DFT results

MgThIBr5 (space group Cm, No. 8) was studied in r2SCAN+rVV10, where its hole eff. mass (directional harmonic avg.) equals 2.010 m_0. the Nb-V-Mo compound NbVMo (space group P3m1, No. 156) was studied in MS-PBEl, where its average volume per atom equals 15.6 A^3/atom. ordered InP0.8As0.2 (space group R3m, No. 160) was studied in r²SCAN, where its hole eff. mass (directional harmonic avg.) equals 0.151 m_0. Within r²SCAN, silicon arsenide (space group I4mm, No. 107) (keeping the GeAs lattice) is found to have a computed bandgap of 0.00 eV. Experiment gives unstrained SiAs (C2/m) a band gap of 1.45 eV (powder, diffuse reflectance). BaNiPF (space group P4/nmm) (-1.6% biaxial strain in the (001) plane) was studied in r²SCAN, where its DOS within ~0.2 eV of EF equals 0.389 states/eV per atom, its energy difference ΔE with respect to the unstrained lattice equals 2.920 meV atom⁻¹ and its average in-plane normal stress (+ tensile, − compressive) equals -1.803 GPa. InBiO4 (space group Cmmm) (+0.75% biaxial strain in the (001) plane) was studied in SevenNet-l3i5 (machine-learned potential) (remark: without LO-TO splitting), where its highest phonon wavenumber at q = 0 (without LO–TO splitting) equals 592 1/cm. L12 AuNi3 was studied in r²SCAN, where its lowest ω_opt(Γ) (< 0 if imaginary) equals 122.3 1/cm. BaCuSeF (space group P4/nmm, No. 129) was studied in DD-RSH-CAM, where its computed minimum vertical band gap equals 3.338 eV. Experiment gives it a band gap of 3.0 eV (P4/nmm, 298 K, bulk, undoped). Within HSE, TaWMo4 (space group Cmmm) (-1% biaxial strain in the (010) plane) is found to have a lowest ω_opt(Γ) (< 0 if imaginary) of 145.2 1/cm. Within GGA-PBEsol, the Ir-Co compound Ir3Co2 (space group I4/mmm, No. 139) is found to have a lattice constant a of 2.645 Å, a c of 17.97 Å, a crystallographic density Dx of 18.34 g cm⁻³, a mean distance to the closest neighbouring atom of 2.569 Å and an average distance between Ir and its 12 nearest neighbours of 2.622 Å. potassium copper chloride (KCuCl2) (space group I-42d, No. 122) ((001) plane strained biaxially by -1.5%) was studied in r²SCAN, where its computed bandgap equals 1.87 eV. Within r²SCAN, Hg5MnSe2Te4 (space group P3m1, No. 156) (remark: not the ground state) is found to have an E_f of -0.27 eV atom⁻¹.